Simulation summary

Ag2Cu (I4/mcm); PET-OMAD-S (machine-learned potential); atomic volume: 15.3 Å³/atom
elpasolite Cs2LiYCl6; PBEsol; lowest zone-center optical phonon frequency (negative if imaginary): 42.43 cm⁻¹
Cd5ZnSeS3Te2 (Cm), -3% biaxial strain in the (010) plane; PBEsol; atomic volume: 26.5 Å³/atom
orthorhombic ordered MgSn2S2.5Se0.5 (Pmm2, No. 25); MACE-MPA-0 (machine-learned potential); atomic volume: 23.4 Å³/atom
trigonal TeBiBr (P3m1, No. 156); PET-OMat-S+D3(BJ) (machine-learned potential) (remark: without LO-TO splitting); ω_max(Γ): 160 cm⁻¹ [experiment: highest zone-centre phonon 152 cm⁻¹ (ambient-pressure layered phase, BiTeI type, single crystal, 300 K, Raman spectroscopy)]
tetragonal LuRuIrGa2 (I-4m2, No. 119); HSE06; theoretical energy gap: 0.00 eV
monoclinic ordered Ba0.2Ca0.8Te (C2/m, No. 12), -4.5% biaxial strain in the (001) plane; PBEsol; lowest zone-center optical phonon frequency (negative if imaginary): 57.79 cm⁻¹; average ε_∞: 7.207; direction-averaged n(0): 2.684
tetragonal ordered Hg0.2Mg0.8S (I-4m2, No. 119); r²SCAN; lowest zone-center optical phonon frequency (negative if imaginary): 32.60 cm⁻¹; average ε_∞: 4.423; direction-averaged n(0): 2.103; birefringence Δn (n_e − n_o): -0.051
trigonal Sr3S2Se (P-3m1, No. 164); r²SCAN; elastic stiffness constant C13: 32.36 GPa; elastic stiffness constant C33: 84.17 GPa; elastic stiffness constant C44: 40.69 GPa; Poisson's ratio (Voigt–Reuss–Hill average): 0.226; polycrystalline P-wave velocity: 4.901 km s⁻¹; transverse elastic wave velocity in the polycrystal: 2.916 km s⁻¹
hexagonal La2PtPdP2 (P-6m2, No. 187); mBEEF; density of states within about 0.2 eV of the Fermi energy: 0.283 states/eV per atom
tetragonal Bi2O2Te (I4/mmm, No. 139), +2% uniaxial strain along [001]; WC; density of states within about 0.2 eV of the Fermi energy: 0.077 states/eV per atom
monoclinic CuP2 (P2_1/c, No. 14); PBEsol; formation energy: -0.16 eV/atom [experiment: formation enthalpy -29 kcal/mol (298 K)]
IrRh2Zn (Cmmm); HSE12; lowest zone-center optical phonon frequency (negative if imaginary): 71.42 cm⁻¹
tetragonal TaNbCu3Al3 (P4mm, No. 99); r2SCAN+SOC; atomic volume: 14.6 Å³/atom
tetragonal ScRhPt2 (P4/mmm, No. 123), +2% uniaxial strain along [100], other dimensions held; r²SCAN; density of states within about 0.2 eV of the Fermi energy: 0.835 states/eV per atom; Fermi velocity averaged over the Fermi surface: 4.309 10⁵ m/s; total energy per atom referenced to zero strain: 5.972 meV/atom; σ (uniaxial, tension positive): 6.043 GPa
rhombohedral Pb3SnS4 (R-3m, No. 166), at 2 GPa; r²SCAN; ΔV/V_0: -3.200 %
tetragonal Au2CdGeTe4 (I-4, No. 82); GAM; atomic volume: 34.6 Å³/atom
monoclinic La2Y3Ta2O12 (C2/m, No. 12); HLE17 (remark: doubtful: a missing or small moment may come from starting with too little spin, or none); theoretical energy gap: 0.00 eV
monoclinic ordered La3As1.5P0.5 (Cm, No. 8); r²SCAN; formation energy: -1.41 eV/atom
TaSiP2 (Amm2); r²SCAN; density of states within about 0.2 eV of the Fermi energy: 0.375 states/eV per atom; Fermi velocity averaged over the Fermi surface: 4.609 10⁵ m/s
Zn2Y (Fd-3m); HISS+SOC; density of states within about 0.2 eV of the Fermi energy: 0.386 states/eV per atom
FeB (P-6m2), +0.75% biaxial strain in the (11-20) plane; r²SCAN; theoretical energy gap: 0.00 eV [experiment: unstrained FeB (Pnma): band gap 0 eV (a metal, no gap)]
tetragonal SrPdAuSi2 (I-4m2, No. 119), +2.4% uniaxial strain along [110], other dimensions held; r²SCAN; mean nearest-neighbour distance: 2.667 Å; minimum first-shell distance around Pd: 2.553 Å; longest Pd–X distance (X = first-shell neighbor): 2.553 Å
β-BaZrP2O8; HSE12; atomic volume: 15.1 Å³/atom
trigonal Ag3CuAl2 (P3m1, No. 156); PBEsol; density of states within about 0.2 eV of the Fermi energy: 0.270 states/eV per atom
rhombohedral ordered Cd0.25Hg0.75S0.5Te0.5 (R3m, No. 160); Stillinger-Weber (force field); lowest zone-center optical phonon frequency (negative if imaginary): 32.26 cm⁻¹
half-Heusler NbIrGe (F-43m, No. 216), +1.5% uniaxial strain along [111]; r²SCAN; atomic volume: 18.0 Å³/atom [experiment: unstrained NbIrGe (Pnma): volume 15.52 Å³/atom (diffraction)]
trigonal Cu3PtNi2 (P3m1, No. 156); PBEsol; net magnetic moment μ: 0.14 μ_B/atom
CaAg3Ga2 (Cmmm), -1% biaxial strain in the (001) plane; HSE06; atomic volume: 19.7 Å³/atom
BiHBr2 (P63/mmc), on the lattice of YHBr2; CAM-B3LYP; theoretical lowest direct bandgap: 3.867 eV
monoclinic ordered Ba0.25Sr0.5Ca0.25Te (P2/m, No. 10); PET-OMAD-S+D3(BJ) (machine-learned potential); lowest zone-center optical phonon frequency (negative if imaginary): 45.18 cm⁻¹
tetragonal Sr2MnSnO6 (I4/m, No. 87); r2SCAN+rVV10; net magnetic moment μ: 0.30 μ_B/atom